DFT results

formula, space group, system, experiment, method, remark, electron affinity (EA) [eV]
diamond cubic Si, Fd-3m, "(111) surface, 9.5 Å film, hydrogen-capped", -, HSE, -, 3.42
gamma-In2S3, P-3m1, "sheet, 3 layers", -, HSE06@PBE, -, 5.83
α-GeSe, -, "two-dimensional (2D) nanosheet, thickness of 4 layers", GeSe (Pnma): electron affinity 4.27 eV (ionisation energy less the band gap), rev-vdW-DF2, -, 3.91
In2GaAs3, P3m1, "(11-20) surface, 6.4 Å film", -, GGA-PBE, -, 4.46
Zn2SeTe, #156, "(11-20) slab, 6.2 Å thick", -, GGA-PBEsol, -, 3.52
WSeTe, -, sheet, -, GGA-PBEsol, -, 3.44
Zn2SSe, #8, "(010) slab, 5.8 Å thick", -, GGA-PBE, -, 3.28
Ge, -, "(001) slab, film thickness: 4.3 Å, termination: H", -, r2SCAN+D3(BJ), -, 3.00
aragonite-type PbCO3, -, "(010) slab, 10.5 Å thick", -, SCAN, -, 3.35
SnO2, -, "substitutional phosphorus on the oxygen site (PO) in a sheet, x_P = 7.14%", -, HSE06@PBE, doubtful, 6.41
MoS2, -, "Fe substituting for Mo in a sheet, 25% Fe", -, GGA-PBE, -, 5.16
BaSrF4, Pmn21, "(100) surface, 4.0 Å film", -, HSE06@PBE, -, 1.17